Simulation summary

Measurements on Sn3N4 (Fd-3m) find a Vickers hardness of 11 GPa (load 1 N). Measurements on Sn3N4 (γ, spinel, Fd-3m) find a shear modulus of 64 GPa (nanoindentation).
Task: estimate the PET-OMAD-S (machine-learned potential) result for Sn3N4 (tin(IV) nitride) (No. 173).
Answer: G_VRH 35.33 GPa, Hill Young's modulus EH 95.71 GPa, relative total energy (P31c phase taken as zero) -2.59 meV/atom, Poisson's ratio from the Hill-averaged bulk and shear moduli 0.355, empirically predicted hardness HV 5.334 GPa and longitudinal sound speed in the polycrystalline material 5.155 km s⁻¹

Task: estimate the DFT-LDA result for IrLi3N (No. 221).
Answer: density of electronic states g(E) within roughly 0.2 eV on either side of the Fermi level 0.982 states/eV per atom, spin polarization P close to the Fermi level -39.50 % and largest local magnetic moment (spin contribution) 0.618 μB

Task: estimate the GGA-PBEsol result for Nb4BCTe2 (No. 164).
Answer: crystallographic density Dx 8.400 g/cm³, ⟨dNN⟩ 2.402 Å, cell length a 3.429 Å, cell parameter along the c axis 12.61 Å and average distance from the Te site to its 6 nearest neighbors 2.873 Å

Task: estimate the PET-OMat-S (machine-learned potential) result for Mo3RuPt2Si3 (P3m1).
Answer: lowest q = 0 optical phonon frequency ν_opt (minus sign if imaginary) 40.17 cm-1

Task: estimate the r2SCAN+rVV10 result for a sheet of Sn2Ge2SeTe3 (+1.6% biaxial strain in its plane) (remark: doubtful).
Answer: CBM depth below vacuum 3.7 eV

Experiment gives GdN (Fm-3m) a volume of 15.62 Å³/atom (diffraction).
Q: What does GGA-PBEsol give for B1 gadolinium mononitride?
A: The V/N is 15 Å^3/atom.

Task: estimate the PBE+D3(BJ) result for W2Mo2S3Se5 (No. 6) (under biaxial strain of +1.2% in the (001) plane).
Answer: V/N 19 Å^3/atom

Q: What does GGA-PBE give for BaHg2Si2Se7 (No. 7) (under biaxial strain of +2% in the (001) plane)?
A: The computed Eg^dir is 1.060 eV.

Task: estimate the PET-OMAD-S (machine-learned potential) result for Ag5CuSn2 (No. 25) (under biaxial strain of -1% in the (100) plane).
Answer: total energy per atom referenced to zero strain 1.104 meV/atom and avg. in-plane stress (+ = tension) -1.113 GPa

Task: estimate the GGA-PBEsol result for TiIrO3 (No. 161).
Answer: net spin moment 0.2 Bohr magnetons per atom

Task: estimate the GGA-PBEsol result for TiSiGe (No. 62).
Answer: V/N 15 Å^3/atom

Task: estimate the PBE+D3 result for inverse perovskite lithium barium hydride.
Answer: Poisson's ratio from the Hill-averaged bulk and shear moduli 0.111, longitudinal sound speed in the polycrystalline material 4.877 km s⁻¹, vt (polycrystal) 3.226 km s⁻¹ and Debye temperature from elastic wave velocities 453.1 K

Q: What does SCAN give for MoW2NbC4 (No. 25) (keeping the CrW2NbC4 lattice)?
A: The density of electronic states g(E) within roughly 0.2 eV on either side of the Fermi level is 0.326 states/eV per atom.

Task: estimate the GGA-PBEsol result for a sheet of Al6Se5S (+1% biaxial strain in its plane).
Answer: CBM depth below vacuum 4.0 eV

Q: What does GGA-PBE give for marcasite iron(II) disulfide (No. 58) (under biaxial strain of +1% in the (001) plane) (remark: doubtful)?
A: The directionally averaged hole effective mass (harmonic mean) is 0.874 mₑ.

Q: What does GGA-PBE give for Sc2AsPO8 (No. 119) (under uniaxial strain of +3% in the [100] direction, other dimensions fixed) (remark: doubtful)?
A: The electron effective mass is 0.90 mₑ.

Q: What does DFT-LDA give for CdI2-type silicon disulfide?
A: The computed Eg^dir is 1.834 eV.

Q: What does PET-OMat-S (machine-learned potential) give for TiWNiCu (No. 99) (remark: without LO-TO splitting)?
A: The highest-frequency Γ mode without LO–TO splitting is 275 cm-1.

Task: estimate the GGA-PBEsol result for GeSi2C2Sn (No. 156) (under biaxial strain of +2.25% in the (0001) plane).
Answer: cell length a 3.571 Å, cell parameter along the c axis 17.46 Å, crystallographic density Dx 4.677 g/cm³, ⟨dNN⟩ 2.105 Å, shortest C nearest-neighbour distance 1.892 Å and longest C–X distance (X = first-shell neighbor) 2.206 Å

Q: What does GGA-PBEsol give for Cu2GaScO4 (No. 164) (remark: without LO-TO splitting)?
A: The highest-frequency Γ mode without LO–TO splitting is 744 cm-1.

Task: estimate the PBE+D3+SOC result for Ag2Cl (No. 164).
Answer: DOS(EF) 0.177 states/eV per atom and avg. Fermi velocity vF 8.555 10⁵ m/s

Q: What does PBE0 give for tetragonal yttrium oxychloride?
A: The computed Eg^dir is 7.136 eV.

Task: estimate the GGA-PBE result for NbMoO5 (No. 38) (remark: doubtful).
Answer: largest local magnetic moment (spin contribution) 0.477 μB

Q: What does GGA-PBE give for NaCdC12 (No. 191) (remark: doubtful: it relaxed to a cell whose proportions differ from the given one's by over 8%)?
A: The formation energy per atom is -0.1 eV per atom.

Task: estimate the PBE+D3(BJ) result for SbSeBr (antimony selenobromide) (No. 62).
Answer: computed Eg^dir 1.490 eV

Task: estimate the MACE-MPA-0 (machine-learned potential) result for PbSnCl4 (No. 166) (under biaxial strain of -3.6% in the (11-20) plane).
Answer: V/N 28 Å^3/atom

Q: What does GGA-PBE give for In3Ga2AlAs6 (No. 8)?
A: The V/N is 27 Å^3/atom.

Experimentally, unstrained InP (zinc blende, F-43m) has a highest zone-centre phonon of 302 cm⁻¹ (confocal micro-Raman).
Q: What does GGA-PBEsol give for InP (indium(III) phosphide) (uniaxially strained by -0.75% along [110]) (remark: without LO-TO splitting)?
A: The highest-frequency Γ mode without LO–TO splitting is 297 cm-1.

In the lab, Pt2Si (I4/mmm) shows a formation enthalpy of -213 kJ/mol, or -0.737 eV/atom (298 K).
Q: What does r²SCAN give for Pt2Si (diplatinum silicide) (No. 194) (remark: doubtful: it includes the strain energy of another functional's geometry)?
A: The formation energy per atom is -0.4 eV per atom.

Q: What does HSEsol give for ordered Sn0.25Si0.25Ge0.5 (No. 115) (remark: doubtful: the step to a band edge, which was taken from another method's bands, may not hold here)?
A: The computed Eg^dir is 0.649 eV.

Task: estimate the rev-vdW-DF2 result for AgInSTe (No. 24).
Answer: formation energy per atom -0.3 eV per atom

Q: What does LAK give for Ag3Au3Sn2 (No. 160)?
A: The density of electronic states g(E) within roughly 0.2 eV on either side of the Fermi level is 0.227 states/eV per atom.